With PBEsol, we obtain for Eu4La4Sb3As (Amm2) a volume of 30.3 Å³ per atom.
Calculations on trigonal CSi (P3m1) with r2SCANh yield a volume of 10.6 Å³ per atom. Measurements on CSi (R3m) find a volume of 10.35 Å³/atom (diffraction).
Calculations on tetragonal Cd2SeTe (P-4m2) (uniaxial strain ε = +2% along [100]) with Stillinger-Weber (force field) yield a volume of 31.0 Å³ per atom.
Calculations on ZrIn2Ga (I4/mmm) with PBEsol yield a volume of 20.1 Å³ per atom.
Calculations on C24H20O4 (P21/c) with r2SCAN+D3(BJ) yield a volume of 9.0 Å³ per atom. In experiments on it, the volume is 9.59 Å³/atom (270 K, diffraction).
With PBEsol, we obtain for cubic Co2Ta (Fd-3m) (↑↓↑↓ spin stacking of (001) planes) a volume of 12.2 Å³ per atom. When Co2Ta (Fd-3m) is measured, the volume is 12.59 Å³/atom (diffraction).
Calculations on orthorhombic Al4SSe4Te (Pmm2) (-3% (100) biaxial strain) with CHGNet 0.3.0 (machine-learned potential) yield a volume of 27.0 Å³ per atom.
Calculations on monoclinic AsCu3Te4 (Pm) with r2SCAN yield a volume of 26.7 Å³ per atom.
Calculations on orthorhombic Ni5Pd5Ta2 (Pmmm) with PET-OMat-S (machine-learned potential) yield a volume of 13.8 Å³ per atom.
With LDA, we obtain for CaB6 (Pm-3m) a volume of 9.8 Å³ per atom. When it is measured, the volume is 10.21 Å³/atom (diffraction).
Calculations on MgZrPd2 (P4/mmm) with LAK yield a volume of 18.5 Å³ per atom.
Calculations on Co2RuPd (P21/m) with PBEsol yield a volume of 12.3 Å³ per atom.
Calculations on tetragonal WZn2Zr5 (I4/mmm) (-3% (110) biaxial strain) with r2SCAN+SOC yield a volume of 19.4 Å³ per atom.
With r2SCAN+D3(BJ), we obtain for triclinic C51H33Cl3O4S4 (P1) (remark: doubtful: the cell isn't fully relaxed) a volume of 10.6 Å³ per atom. In experiments on it, the volume is 11.00 Å³/atom (150 K, diffraction).
With HSE06, we obtain for VRuGa (P63/mmc) a volume of 13.5 Å³ per atom.
Calculations on LaCr12 (I4/mmm) with PBEsol yield a volume of 13.0 Å³ per atom.
Calculations on tetragonal CrIr6Mo (P4/mmm) (uniaxial strain ε = -3% along [100]) with PBEsol yield a volume of 13.7 Å³ per atom.
With PBEsol, we obtain for orthorhombic Au5Nb (Cmmm) a volume of 17.1 Å³ per atom.
Calculations on VFe4AlSi2 (R-3m) (R-3m order with 50% unlike pairs) with r2SCAN yield a volume of 10.7 Å³ per atom.
With rVV10, we obtain for orthorhombic BrC7F4N (Pna2_1) (P = 2 GPa) a volume of 12.4 Å³ per atom. When BrC7F4N (Pna21) at ambient pressure is measured, the volume is 14.34 Å³/atom (180 K, diffraction).
Calculations on monoclinic GeSc4Se2Si (P2/m) with MACE-MPA-0 (machine-learned potential) yield a volume of 20.7 Å³ per atom.
With PBEsol, we obtain for hexagonal CN2Ni (P6_3/mmc) a volume of 9.0 Å³ per atom. When it is measured, the volume is 9.98 Å³/atom (293 K, diffraction).
With PBEsol, we obtain for hexagonal Mg3Si2Zn4 (P-62m) a volume of 16.5 Å³ per atom.
With PET-OMAD-S (machine-learned potential), we obtain for In5N2Sb3 (Imm2) (-0.8% uniaxial strain along [010]) a volume of 23.0 Å³ per atom.